Simulation summary

At the rVV10 level, hcp osmium shows a lattice constant a of 2.781 Å and a lattice constant c of 4.392 Å. When Os (P63/mmc) is measured, a = 2.733, c = 4.319 Å (hcp, 298 K).
At the PBE0 level, Y-211 (Y-211) shows an electronic permittivity of 4.15.
At the r2SCAN+rVV10 level, tetragonal iron hemiboride shows a volume of 9 Å³/atom. In experiments on it, the volume is 9.24 Å³/atom (diffraction).
At the optB88-vdW level, terbium orthovanadate [I41/amd] shows an energy of formation of -3.3 eV/atom.
At the DFT (r2SCAN) level, rubidium cobalt trifluoride [Pm-3m] (remark: the highest of several; with PBEsol+U's ε∞) shows a LO phonon at Γ of 466 cm⁻¹.
At the an optimally tuned hybrid with spin-orbit coupling level, Li(H2SeO3)(HSeO3) [Pc] (on the r2SCAN structure) shows a calculated least direct gap of 7.34 eV. Experiment gives it an optical gap of 4.9 eV (single crystal, 298 K, approximate value, optical absorption edge).
According to vdW-DF2, marcasite-type ruthenium diarsenide has a lattice constant a of 5.631 Å, a lattice constant b of 6.449 Å and a lattice constant c of 3.152 Å. When RuAs2 (Pnnm) is measured, a = 5.41, b = 6.17 Å (on the paper's own axes).
At the DFT (r2SCAN) level, Mn2Ti Laves phase shows an energy of formation of -0.1 eV/atom. Measurements on it find a formation enthalpy of -86.75 kJ/mol, or -0.2997 eV/atom (298 K, drop calorimetry).